Benchmark for EuMgSi (Pnma)

Net moment. Calculations give 2.333 μB/atom with r2SCAN, 0 μB/atom with PBE+U and 2.333 μB/atom with PBE. Measurements give 2.3 μB (saturation moment per atom, powder, 3 K, vibrating sample magnetometry).